AuTaZr2 (space group P4/mmm, No. 123) / EAM (force field) / elastic stiffness coefficient c44: 58.40 GPa / highest phonon frequency at q = 0 for the cell used in the calculation: 156.9 1/cm / Poisson's ratio (Voigt–Reuss–Hill average): 0.385 / polycrystalline longitudinal sound velocity: 3.932 km s⁻¹ / transverse sound velocity vt of the polycrystalline aggregate: 1.699 km s⁻¹ / Debye temperature from elastic wave velocities: 207.3 K
BiInTeSe (space group R-3m, No. 166), 2 + 2 superlattice / r2SCAN / elastic stiffness coefficient c44: 33.40 GPa / Poisson's ratio (Voigt–Reuss–Hill average): 0.243 / polycrystalline longitudinal sound velocity: 2.999 km s⁻¹ / transverse sound velocity vt of the polycrystalline aggregate: 1.747 km s⁻¹ / Debye temperature from elastic wave velocities: 183.5 K
wurtzite aluminium nitride (space group P63mc, No. 186) / r2SCAN / elastic stiffness coefficient c44: 124.4 GPa / Poisson's ratio (Voigt–Reuss–Hill average): 0.237 / Vickers hardness (empirical model): 20.22 GPa / polycrystalline longitudinal sound velocity: 10.89 km s⁻¹ / transverse sound velocity vt of the polycrystalline aggregate: 6.393 km s⁻¹ / Debye temperature from elastic wave velocities: 967.1 K [expt.: C44 = 124 GPa (wurtzite), Poisson's ratio = 0.24 (ceramic, 298 K, hot-pressed), Knoop hardness = 1230 kgf/mm² (hexagonal, load 1 kgf), longitudinal speed of sound = 10570 m/s, or 10.57 km/s, transverse speed of sound = 6333 m/s (wurtzite), Debye temperature = 950 K]
Cr2Mn3In (space group P4/mmm) / MACE-MPA-0 (machine-learned potential) / elastic stiffness coefficient c44: 95.06 GPa / highest phonon frequency at q = 0 for the cell used in the calculation: 231.8 1/cm / Poisson's ratio (Voigt–Reuss–Hill average): 0.217 / polycrystalline longitudinal sound velocity: 5.119 km s⁻¹ / transverse sound velocity vt of the polycrystalline aggregate: 3.076 km s⁻¹ / Debye temperature from elastic wave velocities: 426.4 K
LaFeGe (space group P4/nmm) / MACE-MPA-0 (machine-learned potential) / elastic stiffness coefficient c44: 18.07 GPa / highest phonon frequency at q = 0 for the cell used in the calculation: 223.8 1/cm / Poisson's ratio (Voigt–Reuss–Hill average): 0.259 / polycrystalline longitudinal sound velocity: 3.471 km s⁻¹ / transverse sound velocity vt of the polycrystalline aggregate: 1.981 km s⁻¹ / Debye temperature from elastic wave velocities: 238.6 K
Co4Ir (space group I4/m, No. 87) / SevenNet-l3i5 (machine-learned potential) / elastic stiffness coefficient c44: 191.4 GPa / highest phonon frequency at q = 0 for the cell used in the calculation: 243.6 1/cm / Poisson's ratio (Voigt–Reuss–Hill average): 0.300 / polycrystalline longitudinal sound velocity: 5.353 km s⁻¹ / transverse sound velocity vt of the polycrystalline aggregate: 2.860 km s⁻¹ / Debye temperature from elastic wave velocities: 422.1 K
ScPtPdZn (space group I-4m2) / MACE-MPA-0 (machine-learned potential) / elastic stiffness coefficient c44: 76.70 GPa / Poisson's ratio (Voigt–Reuss–Hill average): 0.339 / polycrystalline longitudinal sound velocity: 4.454 km s⁻¹ / transverse sound velocity vt of the polycrystalline aggregate: 2.198 km s⁻¹ / Debye temperature from elastic wave velocities: 290.8 K
Cs3RbK2As2 (space group P3m1) / PET-OMAD-S (machine-learned potential) / elastic stiffness coefficient c44: 6.17 GPa / highest phonon frequency at q = 0 for the cell used in the calculation: 126.2 1/cm / Poisson's ratio (Voigt–Reuss–Hill average): 0.256 / polycrystalline longitudinal sound velocity: 2.426 km s⁻¹ / transverse sound velocity vt of the polycrystalline aggregate: 1.388 km s⁻¹ / Debye temperature from elastic wave velocities: 132.6 K
Sn4Ni2Au2PdCu (space group P3m1, No. 156), 1 + 1 superlattice / PET-OMat-S (machine-learned potential) / elastic stiffness coefficient c44: 22.12 GPa / Poisson's ratio (Voigt–Reuss–Hill average): 0.417 / polycrystalline longitudinal sound velocity: 3.427 km s⁻¹ / transverse sound velocity vt of the polycrystalline aggregate: 1.290 km s⁻¹ / Debye temperature from elastic wave velocities: 164.8 K
Hf2As (space group I4/mmm) / PET-OMAD-S (machine-learned potential) / elastic stiffness coefficient c44: 29.28 GPa / highest phonon frequency at q = 0 for the cell used in the calculation: 222.4 1/cm / Poisson's ratio (Voigt–Reuss–Hill average): 0.351 / polycrystalline longitudinal sound velocity: 3.809 km s⁻¹ / transverse sound velocity vt of the polycrystalline aggregate: 1.826 km s⁻¹ / Debye temperature from elastic wave velocities: 230.3 K
NaPoSe2 (space group I41/amd, No. 141) / PET-MAD-S 1.6 (machine-learned potential) / elastic stiffness coefficient c44: 12.30 GPa / Poisson's ratio (Voigt–Reuss–Hill average): 0.285 / polycrystalline longitudinal sound velocity: 3.384 km s⁻¹ / transverse sound velocity vt of the polycrystalline aggregate: 1.855 km s⁻¹ / Debye temperature from elastic wave velocities: 205.1 K
Al2CoTi2 (space group I4mm, No. 107) / MACE-MPA-0 (machine-learned potential) / elastic stiffness coefficient c44: 92.05 GPa / Poisson's ratio (Voigt–Reuss–Hill average): 0.284 / polycrystalline longitudinal sound velocity: 7.011 km s⁻¹ / transverse sound velocity vt of the polycrystalline aggregate: 3.849 km s⁻¹ / Debye temperature from elastic wave velocities: 520.9 K
PdPtSi (space group P63mc) / PET-OMat-S (machine-learned potential) / elastic stiffness coefficient c44: 79.37 GPa / highest phonon frequency at q = 0 for the cell used in the calculation: 319.0 1/cm / Poisson's ratio (Voigt–Reuss–Hill average): 0.334 / polycrystalline longitudinal sound velocity: 4.507 km s⁻¹ / transverse sound velocity vt of the polycrystalline aggregate: 2.251 km s⁻¹ / Debye temperature from elastic wave velocities: 302.9 K
silicon(IV) selenide (space group I-42d, No. 122) / PET-MAD-S 1.6 (machine-learned potential) / elastic stiffness coefficient c44: 30.84 GPa / Poisson's ratio (Voigt–Reuss–Hill average): 0.223 / polycrystalline longitudinal sound velocity: 3.580 km s⁻¹ / transverse sound velocity vt of the polycrystalline aggregate: 2.137 km s⁻¹ / Debye temperature from elastic wave velocities: 237.3 K
Pd3Sc2Sm (space group P4/mmm, No. 123) / MACE-MPA-0 (machine-learned potential) / elastic stiffness coefficient c44: 26.83 GPa / highest phonon frequency at q = 0 for the cell used in the calculation: 197.2 1/cm / Poisson's ratio (Voigt–Reuss–Hill average): 0.355 / polycrystalline longitudinal sound velocity: 3.995 km s⁻¹ / transverse sound velocity vt of the polycrystalline aggregate: 1.893 km s⁻¹ / Debye temperature from elastic wave velocities: 235.0 K
wurtzite InAs (space group P63mc) / PBEsol / elastic stiffness coefficient c44: 21.10 GPa / Poisson's ratio (Voigt–Reuss–Hill average): 0.300 / Vickers hardness (empirical model): 3.861 GPa / polycrystalline longitudinal sound velocity: 4.006 km s⁻¹ / transverse sound velocity vt of the polycrystalline aggregate: 2.141 km s⁻¹ / Debye temperature from elastic wave velocities: 233.8 K [expt.: InAs (F-43m): Poisson's ratio = 0.282 (isotropic average of measured elastic constants), Knoop hardness = 380 kgf/mm² (25 g load, orientation-dependent), longitudinal speed of sound = 4.35 km/s, transverse speed of sound = 2.35 km/s; InAs (sphalerite, F-43m): Debye temperature = 249 K (0 K)]
TaNbB4 (space group P6/mmm), 1 + 1 superlattice / PBEsol / elastic stiffness coefficient c44: 232.9 GPa / Poisson's ratio (Voigt–Reuss–Hill average): 0.217 / polycrystalline longitudinal sound velocity: 7.865 km s⁻¹ / transverse sound velocity vt of the polycrystalline aggregate: 4.728 km s⁻¹ / Debye temperature from elastic wave velocities: 746.7 K
Hf3Zr3CN (space group P312), 2 + 2 superlattice / PET-OMAD-S (machine-learned potential) / elastic stiffness coefficient c44: 66.41 GPa / Poisson's ratio (Voigt–Reuss–Hill average): 0.283 / polycrystalline longitudinal sound velocity: 4.645 km s⁻¹ / transverse sound velocity vt of the polycrystalline aggregate: 2.557 km s⁻¹ / Debye temperature from elastic wave velocities: 326.5 K
TaNbWAl (space group P4/mmm), 2 + 2 superlattice / PET-MAD-S 1.6 (machine-learned potential) / elastic stiffness coefficient c44: 80.59 GPa / Poisson's ratio (Voigt–Reuss–Hill average): 0.308 / polycrystalline longitudinal sound velocity: 4.709 km s⁻¹ / transverse sound velocity vt of the polycrystalline aggregate: 2.479 km s⁻¹ / Debye temperature from elastic wave velocities: 322.5 K
Mn3Co (space group P-6m2) / MEAM (force field) / elastic stiffness coefficient c44: 33.56 GPa / Poisson's ratio (Voigt–Reuss–Hill average): 0.367 / polycrystalline longitudinal sound velocity: 5.235 km s⁻¹ / transverse sound velocity vt of the polycrystalline aggregate: 2.399 km s⁻¹ / Debye temperature from elastic wave velocities: 351.8 K
1T-PtSe2 (space group P-3m1) / BEEF-vdW (remark: doubtful: it relaxed to a cell whose proportions differ from the given one's by over 8%) / elastic stiffness coefficient c44: 6.45 GPa / Poisson's ratio (Voigt–Reuss–Hill average): 0.217
BiSeI (space group P63mc) / rev-vdW-DF2 / elastic stiffness coefficient c44: 8.94 GPa / Poisson's ratio (Voigt–Reuss–Hill average): 0.272
CuRuPdHf (space group P4/mmm, No. 123), 1 + 1 superlattice / PET-OMAD-S (machine-learned potential) / elastic stiffness coefficient c44: 102.0 GPa / Poisson's ratio (Voigt–Reuss–Hill average): 0.297 / polycrystalline longitudinal sound velocity: 4.835 km s⁻¹ / transverse sound velocity vt of the polycrystalline aggregate: 2.599 km s⁻¹ / Debye temperature from elastic wave velocities: 353.2 K
MoTaC2 (space group P-6m2, No. 187), 1 + 1 superlattice / MACE-MPA-0 (machine-learned potential) / elastic stiffness coefficient c44: 65.80 GPa / Poisson's ratio (Voigt–Reuss–Hill average): 0.358 / polycrystalline longitudinal sound velocity: 6.700 km s⁻¹ / transverse sound velocity vt of the polycrystalline aggregate: 3.147 km s⁻¹ / Debye temperature from elastic wave velocities: 474.9 K